Computed values

According to r2SCANh, intermetallic MnRuIrBe (P4mm, tetragonal) has a mean atomic volume of 12.2 Å³/atom. At the r²SCAN level, intermetallic VCu2Zn (Pmmm, orthorhombic) shows a mean atomic volume of 12.4 Å³/atom. According to r²SCAN, the palladium tin hydride Pd4SnH2 (C2, monoclinic) has a mean atomic volume of 12.3 Å³/atom. At the r²SCAN level, intermetallic Ti2MoGa (Fm-3m, cubic) shows a mean atomic volume of 15.6 Å³/atom. At the r2SCAN+U+rVV10 level, the bismuth copper cobalt oxide Bi2CuCoO6 (P21/c, monoclinic) shows a mean atomic volume of 11.5 Å³/atom. According to r²SCAN, the barium carbide Ba2C (C2/m, monoclinic) has a mean atomic volume of 38.2 Å³/atom. At the r²SCAN level, HfTiMnC (P4mm) shows a mean atomic volume of 14.1 Å³/atom. At the r²SCAN level, Pd2AuGaO5 (P21/m) shows a mean atomic volume of 12.3 Å³/atom. According to r2SCAN+rVV10, BaGeBi2 (I-42d) has a mean atomic volume of 35.8 Å³/atom. According to r²SCAN, the indium carbide In3C2 (Pmma, orthorhombic) has a mean atomic volume of 20.6 Å³/atom. At the revTPSS level, the molybdenum manganese boride MoMn2B4 (Immm, orthorhombic) shows a mean atomic volume of 8.3 Å³/atom. According to r2SCAN+rVV10, PNO5 (Pmna) has a mean atomic volume of 13.3 Å³/atom. According to r²SCAN, the molybdenum technetium phosphide MoTcP2 (P-6m2, hexagonal) has a mean atomic volume of 14.2 Å³/atom. According to r2SCAN+rVV10, the terbium indium antimonide TbInSb2 (P3m1, trigonal) has a mean atomic volume of 32.8 Å³/atom. At the GGA-PBEsol level, intermetallic LiFe3Al4 (I4/mmm, tetragonal) shows a mean atomic volume of 11.8 Å³/atom. According to r²SCAN, the titanium copper silicide TiCu3Si3 (Amm2, orthorhombic) has a mean atomic volume of 12.7 Å³/atom. According to r²SCAN, aluminum orthophosphate (P4/m, tetragonal) has a mean atomic volume of 9.7 Å³/atom. When AlPO4 (P3121) is measured, the volume is 12.86 Å³/atom (diffraction). At the r²SCAN level, intermetallic TaZn (P4/nmm, tetragonal) shows a mean atomic volume of 15.9 Å³/atom. According to r²SCAN, the niobium silicide Nb3Si2 (P4/mbm, tetragonal) has a mean atomic volume of 15.9 Å³/atom. According to r²SCAN, SrCaAgF5 (Cmcm) has a mean atomic volume of 14.6 Å³/atom. At the r2SCAN+rVV10 level, Bi2Sn3Te2S4 (R-3m, rhombohedral) shows a mean atomic volume of 27.6 Å³/atom. At the HSE level, the yttrium manganese oxide Y2Mn2O5 (Pnma, orthorhombic) shows a mean atomic volume of 13.9 Å³/atom. According to r²SCAN, the strontium nickel oxide Sr12Ni4O19 (Pmmm, orthorhombic) has a mean atomic volume of 14.1 Å³/atom. According to r2SCAN+rVV10, AcSbS3 (C2/c, monoclinic) has a mean atomic volume of 26.7 Å³/atom. According to r2SCANh, LiRhS2 (P-3m1) has a mean atomic volume of 15.7 Å³/atom. According to r²SCAN, the magnesium tantalum nitride Mg3Ta2N4 (C2/m, monoclinic) has a mean atomic volume of 11.5 Å³/atom. At the r²SCAN level, the hafnium tungsten oxide HfWO4 (P21/c, monoclinic) shows a mean atomic volume of 11.6 Å³/atom. According to r²SCAN, the yttrium aluminum nitride Y3AlN4 (Cmc21, orthorhombic) has a mean atomic volume of 13.6 Å³/atom. At the r²SCAN level, BaMn3Se4 (P3121) shows a mean atomic volume of 27.8 Å³/atom. According to r²SCAN, Cs2TlNiBr3Cl3 (I4/mmm) has a mean atomic volume of 31.5 Å³/atom. At the r²SCAN level, skutterudite BaFe4Sb12 shows a mean atomic volume of 23.3 Å³/atom. At the r²SCAN level, ZrNbWN5 (Pmmn) shows a mean atomic volume of 13.1 Å³/atom.